Within r2SCAN, Mg2TiGeO6 (R3, #146) is found to have a volume per atom of 10 Å3/atom.
Within PBEsol, w-BN (P63mc) (-2% uniaxial strain along [11-20]) is found to have a volume per atom of 6 Å3/atom. Experimentally, unstrained BN (F-43m) has a volume of 5.91 Å³/atom (diffraction).
InN (F-43m) (+1.5% uniaxial strain along [110]) was studied in PBE, where its volume per atom equals 16 Å3/atom. Measurements on unstrained InN (P63mc) find a volume of 15.39 Å³/atom (diffraction).
Within SevenNet-l3i5 (machine-learned potential), Cu2Co2AsSb (P4mm, #99) (uniaxial [110] strain of -0.75%) is found to have a volume per atom of 14 Å3/atom.
Within rSCAN, NaCl-type InP is found to have a volume per atom of 21 Å3/atom. In the lab, InP (F-43m) shows a volume of 25.27 Å³/atom (diffraction).
Sr5Fe2V3O14 (P-3m1) was studied in PBE+U, where its volume per atom equals 14 Å3/atom.
Within revPBE+D3(BJ), Ge2N2O (Cmc21) (-3% biaxial strain in the (010) plane) is found to have a volume per atom of 13 Å3/atom. As measured, unstrained Ge2N2O (Cmc21) has a volume of 13.68 Å³/atom (diffraction).
LiPTeO6 (Imma, #74) was studied in r2SCAN+D3(BJ)-ATM, where its volume per atom equals 11 Å3/atom.
Within PBE, IrPdSi2 (Pmn21) is found to have a volume per atom of 15 Å3/atom.
SiGe (Cm, #8) (pressure: 1 GPa) was studied in GFN1-xTB (tight binding), where its volume per atom equals 24 Å3/atom.
Within PBEsol, Nb2O5 (Cmmm, #65) (uniaxial [100] strain of +0.8%) is found to have a volume per atom of 14 Å3/atom. As measured, unstrained Nb2O5 (C2/c) has a volume of 11.91 Å³/atom (diffraction).
W (Fm-3m) was studied in r2SCAN, where its volume per atom equals 16 Å3/atom. In experiments on W (Im-3m), the volume is 15.85 Å³/atom (298 K, diffraction).
Within CHGNet 0.3.0+D3(BJ) (machine-learned potential), AlNbO4 (P-4m2, #115) (pressure: 10 GPa) is found to have a volume per atom of 9 Å3/atom.
In2Ga2AlP5 (R3m, #160) ((0001) plane strained biaxially by -2.4%) was studied in GFN1-xTB (tight binding), where its volume per atom equals 23 Å3/atom.
BiSbSe3 (R3m) was studied in LDA, where its volume per atom equals 26 Å3/atom.
SiO2 (I4/mmm, #139) (pressure: 6 GPa) was studied in non-SCC DFTB (tight binding), where its volume per atom equals 16 Å3/atom. When SiO2 (P3121) at ambient pressure is measured, the volume is 12.56 Å³/atom (diffraction).